First-principles data

crystal & symmetry & system & measured & functional & average volume per atom [Å^3/atom] \\
\hline
ordered Ga₀.₅Al₀.₅Sb & P2₁/m, no. 11 & - & - & PET-OMAD-S (machine-learned potential) & 29 \\
Ag1 Fe1 S2 & I-4, no. 82 & - & Ag1 Fe1 S2 (I-42d): volume = 20.62 Å³/atom (diffraction) & PBEsol & 19 \\
TiTa2Mn & P4/mmm & - & - & revTPSS & 15 \\
In1 N4 Sc1 Y2 & I4/mmm, no. 139 & at 9 GPa & - & r2SCAN & 13 \\
Cd3 P3 S2 Sc3 Se1 & Cm, no. 8 & - & - & rVV10+SOC & 27 \\
Al1 Ga2 La3 Y3 Zn3 & Imm2, no. 44 & - & - & PBEsol & 24 \\
PtCuAl & Imm2 & - & - & optB86b-vdW & 14 \\
ZrNbP & I4/mmm & - & ZrNbP (Pnma): volume = 17.08 Å³/atom (diffraction) & TM & 17 \\
Cd1 In1 La1 Sr1 & F-43m, no. 216 & - & - & PET-MAD-S 1.6 (machine-learned potential) & 31 \\
Ca1 Ga1 Sr1 & P4/nmm, no. 129 & - & - & AM05 & 33 \\
Au1 Nb1 Ti1 Zr1 & P4mm, no. 99 & - & - & PBEsol & 18 \\
ordered Cs₀.₅Na₀.₅Cl & P4/nmm, no. 129 & - & - & PBEsol & 32 \\
Ta3B4 & Immm & - & volume = 10.30 Å³/atom (diffraction) & AM05 & 10 \\
1T-TaS₂ & - & biaxially strained by -1.2% in the (0001) plane & unstrained TaS2 (Fmm2): volume = 35.06 Å³/atom (diffraction) & HSE06+D3(BJ) & 18 \\
As1 Ga4 P1 Sb2 & Pmm2, no. 25 & - & - & PBEsol & 25 \\
rock-salt InAs & Fm-3m & +2% biaxial strain in the (001) plane & unstrained InAs (F-43m): volume = 27.79 Å³/atom (diffraction) & GFN1-xTB (tight binding) & 20 \\
L12 TiAl₃ & - & - & - & AM05 & 15 \\
high-pressure clinoenstatite (MgSiO₃) & - & at 4 GPa & MgSiO3 (Pbca) at ambient pressure: volume = 10.42 Å³/atom (diffraction) & PBEsol & 10 \\
Al1 Cu2 In1 S1 Se3 & P1, no. 1 & - & - & LDA & 21 \\
zinc-blende GaN & F-43m & - & GaN (P63mc): volume = 11.52 Å³/atom (diffraction) & MS0 & 11 \\
Bi2 O2 Se1 & I4/mmm, no. 139 & - & volume = 18.49 Å³/atom (diffraction) & PBE0 & 18 \\
Ir7 Ti1 & Fm-3m, no. 225 & biaxially strained by +2% in the (001) plane & - & OFR2 & 14 \\
PdSnS4 & C2/m & - & - & HSE06+D3(BJ) & 19 \\
δ-TiN & - & - & volume = 9.49 Å³/atom (diffraction) & MEAM (force field) & 10 \\